Calculated properties

tetragonal KCuF3 (I4/mcm, tetragonal) / r²SCAN+rVV10 / cohesive energy: 3.97 eV per atom
orthorhombic Tl2Cu2SnS4 (Ibam, orthorhombic) / DFT (LDA) / energy of formation: -0.31 eV per atom
rock-salt RbH (Fm-3m) / DFT (r2SCAN) / cohesive energy: 1.80 eV per atom [experimental value: cohesive energy 1.82 eV per atom]
L12 ZrRh3 (Pm-3m, cubic) / LAK / bulk modulus: 195 GPa
diopside (CaMgSi2O6) / SCAN / theoretical band gap: 5.97 eV
orthorhombic Sr2(VO)3(SeO3)5 (Pnma, orthorhombic), structure from r2SCAN with a Hubbard U correction / hybrid DFT (HSE06) / theoretical least direct gap: 4.00 eV
chalcopyrite ZnGeP2 (I-42d) / PBE, under hydrostatic pressure / bulk modulus: 74 GPa [experimental value: bulk modulus 79 GPa (energy-dispersive x-ray diffraction in a diamond anvil cell)]
tetragonal Zr2Ga (I4/mcm, tetragonal) / vdW-DF3-opt2 / energy of formation: -0.48 eV per atom [experimental value: formation enthalpy -160.2 kJ/mol, or -0.5535 eV/atom (powder, high-temperature direct synthesis calorimetry)]
tetragonal Ti2Ag (I4/mmm, tetragonal) / RPBE / volume: 17.9 Å³ per atom
perovskite KMgF3 / BLYP (remark: the highest polar mode's) / TO phonon at Γ: 406 cm⁻¹
monticellite (CaMgSiO4) (Pnma) / rVV10 / elastic constant C33: 219 GPa / elastic constant C44: 59.0 GPa / elastic constant C66: 49.0 GPa
fcc Ir / vdW-DF-cx / elastic constant C33: 634 GPa / elastic constant C44: 279 GPa / elastic constant C66: 279 GPa [experimental value: C44 262 GPa (fcc)]
monoclinic Tl2TeI6 (P21/c, monoclinic), geometry: r2SCAN-rVV10 / mBJ / theoretical band gap: 1.74 eV [experimental value: optical gap 1.47 eV (optical)]
orthorhombic CsCeCdSe3 (Cmcm, orthorhombic) / rev-vdW-DF2 / lattice constant a: 4.394 Å / lattice constant b: 15.745 Å / lattice constant c: 11.371 Å [experimental value: a = 4.388, b = 15.758, c = 11.424 Å (153 K, diffraction, on the paper's own axes)]
rock-salt TmAs (Fm-3m) / DFT (PBEsol) / energy of formation: -1.54 eV per atom [experimental value: formation enthalpy -72.8 kcal/mol (NaCl structure)]
cristobalite-type BPO4 (I-4, tetragonal), geometry: r2SCAN / B3LYP / theoretical band gap: 9.78 eV
NaCl-type LiBr / vdW-DF-cx / energy of formation: -1.59 eV per atom [experimental value: formation enthalpy -350.9 kJ/mol, or -1.818 eV/atom (298 K)]
antiferroelectric orthorhombic PbHfO3 / PBE+D3 / bulk modulus: 129 GPa [experimental value: bulk modulus 142 GPa (orthorhombic perovskite)]
rhombohedral K3B6O10Cl (R3m, rhombohedral) / rVV10 / volume: 13.1 Å³ per atom [experimental value: volume 12.91 Å³/atom (293 K, diffraction)]
orthorhombic KFeO2 (Pbca, orthorhombic) / HSEsol (remark: in its own antiferromagnetic order) / net moment: 0.00 μB per atom
columbite CoNb2O6 / BLYP / energy of formation: -2.38 eV per atom
rock-salt TiN (Fm-3m, cubic) / MS2 (remark: the same as its TO mode, since it is a metal in this method) / LO phonon at Γ: 546 cm⁻¹
orthorhombic BiCu3S3 (P212121, orthorhombic) / hybrid DFT (HSE06) / volume: 20.0 Å³ per atom [experimental value: volume 19.26 Å³/atom (diffraction)]
rhombohedral Zn2In2S5 (R3m, rhombohedral) / HSE06+D3 / theoretical least direct gap: 1.09 eV [experimental value: band gap 2.65 eV (IIIa, 77 K, direct, E perpendicular to c, reflection)]